Computed values

According to PBEsol against the same mixture, tetragonal ordered CaMg0.5Cd0.5 (space group P4/mmm) (compare: mixture) has a PBEsol energy relative to the mixture of competing phases of 14 meV per atom. According to r²SCAN, hexagonal Ir3ScB2 (space group P6/mmm) has an imaginary part of the interband dielectric function averaged over 800–2500 nm of 13.5, a ⟨σ_abs⟩/V over the 700–1350 nm band for a small sphere in H₂O of 3.7 μm² per μm³ and a ⟨σ_abs⟩/V over the 400–700 nm band for a small sphere in H₂O of 10.4 μm² per μm³. At the a Pourbaix diagram (r2SCAN, with tabulated energies of ions and oxides) level, YScS2 (space group R-3m) (pH: 7) shows a ΔG_pbx (pH 7, 1.23 V) of 5.87 eV atom⁻¹, a dissolved plus gaseous atom fraction on an O- and H-free basis (pH = 7, E = 1.23 V) of 75 % and a PBR based on oxygen-containing solid products (pH 7, 1.23 V) of 0.4. According to r²SCAN, tetragonal Tl12PdLa4 (space group I4/mmm) has a formation energy of -0.39 eV atom⁻¹. According to r²SCAN, rhombohedral potassium isocyanate (space group R3m) has a compression modulus of 19 GPa. At the r²SCAN level, tetragonal strontium zirconium trioxide (space group P4mm) shows an εs of 92.3. In experiments on SrZrO3 (Pnma), the static permittivity is 30 (ceramic, at 11 GHz). At the r²SCAN level, Aurivillius-phase strontium bismuth tantalum oxide (space group Cmc21) shows a ρ of 8.66 g/cm3, an E_compound − E_competing phases of -19 meV per atom and a cohesive energy of the solid of 5.99 eV atom⁻¹. In the lab, SrBi2Ta2O9 (Cmc21) shows a density of 8.785 g/cm³ (orthorhombic layered perovskite, theoretical density from lattice constants). According to PBEsol with the coupling to phonons, trigonal Nb4TaHf (space group P-3m1) has an electronic specific heat coefficient γ of 48.33 mJ/(mol K²). According to r²SCAN, Mg(SCN)2 (space group P21/c) has an εs of 7.4. According to HSE06+D3, monoclinic RuLa3I3 (space group P21/m) has a formation energy of -1.24 eV atom⁻¹. According to phonons alone in r2SCAN, at 300 K, tetragonal ZrSiAs (space group P4/nmm) has an electron MFP at room temperature from r²SCAN of 8.7 nm. According to r²SCAN, orthorhombic GaDy3O6 (space group Cmc21) (remark: without LO-TO splitting) has a highest Γ-point phonon frequency of 677 cm-1.